First-principles data

Nb2N (space group Pbcn) (spin-orbit: if heavy) was studied in phonons alone in r2SCAN, at 300 K, where its resistivity due to electron-phonon scattering at 300 K equals 35.60 μΩ·cm and its conduction-electron mean free path at 300 K calculated with r2SCAN plus any correction for spin-orbit interaction equals 4.1 nm. Experiment gives Nb2N (β, hexagonal close-packed, P63/mmc) a resistivity of 142 μΩ cm. ZnIn22SnO32 (space group No. 160) was studied in r2SCAN+rVV10, where its width of the hyperbolic energy window equals 0.00 eV, its chroma √(a*² + b*²) equals 14, its CIELAB L* equals 34, its a* (redness/greenness) equals 13, its CIELAB b* equals 5 and its plasma energy (minimum over polarisation directions) equals 2.10 eV. Be2AlVO6 (space group No. 2) was studied in r²SCAN, where its volume per atom equals 8.4 Å3/atom. AlNOF4 (space group No. 63) was studied in r2SCAN+rVV10, where its formation enthalpy equals -2.45 eV/atom. Within r2SCAN+rVV10, CsYZnS3 (space group No. 63) is found to have a maximum phonon frequency ω_max at the Gamma point (no NAC) of 324 cm^-1, a ν (strongest IR line) of 197 cm^-1, a strength of the most intense infrared absorption line normalised to the summed strength of all lines of 41 %, an integrated molar absorption coefficient of the strongest IR line of 810 km/mol per formula unit and a total IR intensity per unit volume of 12.22 km/mol per Å³. CsCdBr3 (space group P63/mmc) was studied in G₀W₀@r2SCAN, where its minimum direct G0W0 band gap (r2SCAN starting point) equals 5.20 eV and its difference between the direct and fundamental band gaps (G0W0 from r2SCAN) equals 0.00 eV. Measurements on it find an optical gap of 4.1 eV (experimental value quoted from earlier work). Hg2WO4 (space group C2/c) (temperature: 300) was studied in derived from AMSET without the carriers' screening of phonons (r2SCAN's bands fitted to HSE06's, with spin-orbit coupling), and from the phonons' Boltzmann equation (r2SCAN+U+rVV10), where its ZT_max (p-type, T = 600 K, κph scaled from 300 K) equals 0.16. a (30-1)-oriented ordered BeSiAs1.5P0.5 surface (space group No. 5) was studied in r²SCAN, where its surface energy γ equals 1.08 J m⁻². Ag5In12Sn (space group No. 97) was studied in r²SCAN, where its mean imaginary relative permittivity ε″ due to interband transitions in the 800–2500 nm range equals 77.5, its ⟨σ_abs⟩/V over the 700–1350 nm band for a small sphere in H₂O equals 1.6 μm² per μm³ and its ⟨σ_abs⟩/V over the 400–700 nm band for a small sphere in H₂O equals 6.9 μm² per μm³. Within at 0 K, r2SCAN, ordered BeTe0.5Se0.5 (space group No. 122) is found to have a maximum rij^S of 0.41 pm/V, a maximum ratio of clamped n³r to the dielectric constant in the field direction of 0.82 pm/V and a constant-strain EO figure of merit n³r in the most favorable direction of 6.6 pm/V. Within HSE06, Pb3Lu2O6 (space group R-3c) is found to have a theoretical smallest direct gap of 3.69 eV. a (0001)-oriented RhSn surface (space group No. 189) was studied in r²SCAN, where its surface energy γ equals 1.33 J m⁻². Within r2SCAN+rVV10, MgZn2As2 (space group P-3m1) is found to have a formation enthalpy of -0.43 eV/atom. Within r²SCAN, a (001)-oriented AgIn(SeO4)2 surface (space group No. 12) (remark: may be polar) is found to have a surface energy γ of 0.86 J m⁻². spinel HgIn2S4 was studied in r2SCAN+rVV10, where its theoretical electronic band gap equals 0.97 eV. Experimentally, it has a band gap of 2.0 eV (spinel). a (11-20)-oriented PbGeTe2 surface (space group No. 160) was studied in r2SCAN+rVV10, where its surface energy γ equals 0.43 J m⁻².